Relaxed structures from a DFT study of 2H-MoSe2 (P63/mmc) with Sn on 4.17% of the Mo sites (6.7×10²⁰ cm⁻³); bulk layered crystal, periodic array of neutral dopants, at the undoped r2SCAN+rVV10 lattice

They can include metastable forms, forms that only their symmetry keeps from distorting, and reference structures, such as a clean host or a free molecule. Many lattices were held, and may come from another functional.

A doped cell (23 Mo, 48 Se and 1 Sn atoms, net moment 2 μB), relaxed in r2SCAN+rVV10 on the undoped crystal's lattice:
72
Lattice="9.916 -5.725 0 0 -11.45 0 0 0 -13.0926" pbc="T T T"
Se 3.365 -13.389 -11.518
Se 6.645 -13.373 -11.458
Se 1.792 -10.571 -11.499
Se 5.007 -10.522 -11.505
Se 8.268 -10.432 -11.517
Se 6.557 -7.676 -11.513
Se 3.302 -7.637 -11.477
Se 0.007 -7.479 -11.499
Se 8.112 -4.86 -11.494
Se 4.896 -4.798 -11.512
Se 1.656 -4.718 -11.505
Se 0.007 -1.873 -11.458
Mo 4.973 -12.415 -9.821
Mo 8.246 -12.264 -9.821
Mo 6.618 -9.555 -9.821
Sn 0.021 -9.531 -9.82
Mo 3.43 -9.538 -9.821
Mo 8.153 -6.781 -9.822
Mo 4.945 -6.689 -9.821
Mo 1.719 -6.575 -9.821
Mo 6.47 -3.862 -9.821
Mo 0 -3.801 -9.821
Mo 3.3 -3.806 -9.821
Mo 1.769 -1.042 -9.821
Se 6.645 -13.372 -8.184
Se 3.302 -7.637 -8.165
Se 0.007 -1.873 -8.185
Se 3.365 -13.389 -8.125
Se 1.792 -10.571 -8.143
Se 5.007 -10.522 -8.138
Se 8.268 -10.432 -8.125
Se 6.557 -7.676 -8.13
Se 0.007 -7.478 -8.143
Se 8.112 -4.861 -8.148
Se 4.896 -4.798 -8.13
Se 1.656 -4.718 -8.137
Se 4.959 -12.404 -4.934
Se 8.263 -12.404 -4.935
Se -0.001 -9.542 -4.936
Se 3.305 -9.541 -4.934
Se 6.61 -9.542 -4.932
Se 1.653 -6.679 -4.934
Se 4.958 -6.679 -4.934
Se 8.263 -6.68 -4.935
Se 0 -3.815 -4.934
Se 3.305 -3.817 -4.932
Se 6.61 -3.816 -4.935
Se 1.653 -0.954 -4.935
Mo 6.611 -13.358 -3.275
Mo 1.653 -10.496 -3.275
Mo 4.957 -10.496 -3.274
Mo 8.264 -10.496 -3.274
Mo 0 -7.633 -3.274
Mo 3.306 -7.633 -3.274
Mo 6.611 -7.633 -3.274
Mo 1.652 -4.771 -3.274
Mo 4.959 -4.771 -3.274
Mo 8.262 -4.771 -3.275
Mo 0 -1.908 -3.274
Mo 3.305 -1.907 -3.274
Se 4.959 -12.405 -1.615
Se 8.263 -12.404 -1.614
Se -0.001 -9.542 -1.613
Se 3.305 -9.541 -1.614
Se 6.611 -9.542 -1.616
Se 1.653 -6.679 -1.614
Se 4.958 -6.679 -1.615
Se 8.263 -6.679 -1.614
Se 0 -3.815 -1.615
Se 3.305 -3.816 -1.616
Se 6.61 -3.816 -1.614
Se 1.653 -0.954 -1.614
